Compound	Symmetry	System	Theory	Mean atomic volume [Å3/atom]	measured
C$_{16}$H$_{11}$BrO	#14	P = 3 GPa	HSE06+D3	9	C16H11BrO (P21/c) at ambient pressure: volume = 10.64 Å³/atom (153 K, diffraction)
WMoN$_{2}$	#187	P = 10 GPa	DFT (PBEsol)	10	-
Ir$_{10}$TiTa	#47	(001)-plane biaxial strain: +2%	PET-OMat-S (machine-learned potential)	15	-
AuSrO$_{2}$	#12	-	WC	16	-